Simulation summary

MgPb2S2Se (Immm), (001)-plane biaxial strain: -1.2% by GGA-PBE (remark: doubtful) -> static dielectric constant 71.8
BiI6Sb, 2D sheet by DFT-LDA -> ionization energy 6.33 eV
Cd3SnTe4 (I4/mmm) by TPSS -> density of states within about 0.4 eV of the Fermi level 0.227 states/eV per atom
Al2InO6Sc (R3), (11-20)-plane biaxial strain: +1% by HSE06 hybrid DFT -> calculated smallest direct gap 5.261 eV
PtS2 (platinum disulphide) (P-3m1), uniaxial strain ε = +2% along [1-100] by MACE-MPA-0+D3(BJ) (machine-learned potential) (remark: doubtful: it relaxed to a cell whose proportions differ from the given one's by over 8%) -> lowest optical phonon at the zone centre (negative if imaginary) 272.2 cm⁻¹
Cs2TiCl6 (cesium titanium(IV) chloride) (Fm-3m), external pressure of 1.5 GPa by GGA-PBE (remark: doubtful) -> hole mass (harmonic mean over directions) 1.927 m_e
ordered Mg0.25Cd0.75S (Pm), fixed MgZn3S4 cell by vdW-DF-C09 -> calculated band gap 1.85 eV
Al6TaW (P-6m2), fixed TaWCu6 cell by WC -> density of states within about 0.2 eV of the Fermi level 0.442 states/eV per atom
ordered TaW0.5Mo0.5S4 (Cm), (001)-plane biaxial strain: +0.8% by r²SCAN+D3(BJ) -> calculated band gap 0.00 eV
TlAlF4 (thallium tetrafluoroaluminate) (I4/mcm), (110)-plane biaxial strain: +1.5% by GGA-PBE -> mean electron effective mass 0.54 m_e
ordered InP0.5As0.5 (R3m), (11-20)-plane biaxial strain: +1.2% by GGA-PBE -> strain normal to the (11-20) plane -0.766 %
Al5As3GaP3 (Cm) by PET-MAD-S 1.6 (machine-learned potential) (remark: without LO-TO splitting) -> highest zone-center phonon frequency 429 cm-1
ordered Ge0.25Si0.75 (P3m1), uniaxial strain ε = +1.6% along [0001] by GGA-PBE -> calculated band gap 0.40 eV
CaGaN (P4/nmm), (001)-plane biaxial strain: +0.8% by DFT-LDA -> volume 15.3 Å³/atom; vs expt.: unstrained CaGaN (P4/nmm): volume 16.05 Å³/atom (diffraction)
ordered GaSe0.75S0.25, 2D sheet, in-plane ε_xx = ε_yy = +0.5% by SCAN (remark: doubtful) -> hole mass (harmonic mean over directions) 2.557 m_e
B2 MoTa by revPBE -> density of states within about 0.2 eV of the Fermi level 0.656 states/eV per atom, mean Fermi velocity 7.244 10⁵ m/s
CoFe2Ni (P4/mmm) by MACE-MPA-0 (machine-learned potential) (remark: without LO-TO splitting) -> highest zone-center phonon frequency 232 cm-1
ordered Si0.5Ge2.5N4 (I-4), (001)-plane biaxial strain: +0.75% by GGA-PBEsol (remark: doubtful) -> hole mass (harmonic mean over directions) 1.423 m_e
WReS4, sheet, -2% uniaxial strain in its plane, at right angles to a shortest lattice vector by r2SCAN meta-GGA -> density of states within about 0.2 eV of the Fermi level 0.472 states/eV per atom
InBaH3 (Pm-3m) by SevenNet-0 (machine-learned potential) -> formation energy -0.14 eV/atom
AsNaNiO4 (R-3) by r2SCAN meta-GGA -> net magnetic moment 0.00 μB/atom
CrFeGa2 (P4/mmm) by optB86b-vdW -> density of states within about 0.4 eV of the Fermi level 0.815 states/eV per atom, largest spin moment on one atom 2.926 μB
K3TaO8 (I-42m), +1.6% biaxial strain in the (001) plane by SCAN -> mean electron effective mass 1.49 m_e
K2Se5Sn2 (C2/c) by GGA-PBEsol -> lattice constant a 11.55 Å, lattice constant b 8.204 Å, lattice constant c 11.88 Å, density 4.403 g/cm³, mean distance to the nearest neighbour 2.724 Å, β of the conventional cell 107.8 °
AgS (F-43m) by r2SCAN meta-GGA -> density of states within about 0.2 eV of the Fermi level 0.916 states/eV per atom, mean Fermi velocity 4.718 10⁵ m/s
Ge3Si3N8 (P-6), +1.5% biaxial strain in the (0001) plane by optB88-vdW -> calculated smallest direct gap 2.673 eV
Ca3Cl2Cu2O4 (I4/mmm), (001)-plane biaxial strain: -0.5% by MACE-MPA-0 (machine-learned potential) -> energy relative to the unstrained cell 0.568 meV/atom, mean in-plane stress, positive in tension -1.225 GPa
BaHf2O6Pb (P4/mmm) by GGA-PBEsol -> lattice constant a 4.127 Å, lattice constant c 8.251 Å, density 9.422 g/cm³, mean distance to the nearest neighbour 2.230 Å, shortest distance from Hf to its first shell of neighbours 2.045 Å, longest distance from Hf to its first shell of neighbours 2.081 Å
21R-carborundum, (0001)-plane biaxial strain: -1% by EDIP (force field) -> energy relative to the unstrained cell 3.373 meV/atom, mean in-plane stress, positive in tension -5.257 GPa
AlNO4 (P3_221) by PW91 -> mean electron effective mass 0.57 m_e
CdSiP2 (cadmium silicon diphosphide) (P-4m2), external pressure of 2 GPa by DFT-LDA -> calculated band gap 0.33 eV; vs expt.: CdSiP2 (chalcopyrite, I-42d) at ambient pressure: band gap 2.2 eV (0 K)
ordered GaP0.25As0.25Sb0.5 (Ama2) by MACE-MPA-0 (machine-learned potential) -> formation energy -0.25 eV/atom